When La3AuS6 [P-1] (-3.6% biaxial strain in the (001) plane) is calculated with PBE0, the computed direct gap Eg,dir is 2.529 eV, the ΔE vs. the undeformed cell is 23.30 meV/atom and the mean in-plane stress (negative in compression) is -4.088 GPa. In experiments on NbB (Cmcm), the volume is 11.39 Å³/atom (diffraction). We ran HSE06 on CrB-type niobium monoboride and found that its volume per atom is 11 Å3/atom. Experimentally, SiO2 (P3121) has a volume of 12.58 Å³/atom (diffraction). We ran WC on SiO₂ (silica) [I4̄2d, tetragonal] and found that its volume per atom is 14 Å3/atom. When ordered Sn₀.₂₅Ge₀.₇₅S₀.₅Se₀.₅ [R3m, rhombohedral] (-1.5% biaxial strain in the (0001) plane, other dimensions held) is calculated with r2SCAN (remark: doubtful: it relaxed to a cell whose proportions differ from the given one's by over 8%), the ΔE vs. the undeformed cell is 4.007 meV/atom and the mean in-plane stress (negative in compression) is -1.859 GPa.